When Ni3HgSnS2 in R-3m is calculated with r2SCAN, the total magnetic moment per atom is 0.00 μ_B/atom. When Fe₂(OH)₂F₄·3H₂O in C2, monoclinic is calculated with r2SCAN+U+rVV10, the max. atomic moment is 4.02 μ_B, the volume magnetization μ0M is 0.00 T and the lowest energy among non-FM spin configurations, referenced to FM is -61 meV per magnetic atom. We ran r2SCAN on AlOHF₂ in C2, monoclinic and found that its atomic volume is 9.0 Å³ per atom. When CsTl₂Br₃ (cesium thallium bromide) in P3̄m1, trigonal is calculated with r2SCAN+rVV10, the density is 6.42 g cm⁻³, the energy relative to competing phases is 13 meV per atom and the atomization energy per atom is 2.96 eV per atom. When ZrGeO4 in I41/a is calculated with r2SCAN+rVV10, the compression modulus is 234 GPa. In the lab, it shows a bulk modulus of 238 GPa (high-pressure angle-dispersive powder X-ray diffraction). We ran PBE on NbOsSb (niobium osmium antimonide) in F4̄3m, cubic and found that its total magnetic moment per atom is 0.00 μ_B/atom. We ran HSE06 on ThZrO4 in C2/c and found that its total magnetic moment per atom is 0.00 μ_B/atom. We ran HSE06 on B₂C in P4/mmm, tetragonal and found that its total magnetic moment per atom is 0.00 μ_B/atom. We ran r2SCAN on KFeZr₂Se₅ (potassium iron zirconium selenide) in P2₁/m, monoclinic and found that its ΔHf is -1.31 eV per atom. We ran PBE on paramelaconite (Cu₄O₃) and found that its G is 21 GPa and its tensile modulus is 59 GPa. When GdAuSb (gadolinium gold antimonide) in P6₃/mmc, hexagonal is calculated with r2SCAN+rVV10, the atomic volume is 24.5 Å³ per atom. When Rb₂TiI₆ (rubidium titanium iodide) in P3̄m1, trigonal is calculated with r2SCAN+rVV10, the total magnetic moment per atom is 0.00 μ_B/atom.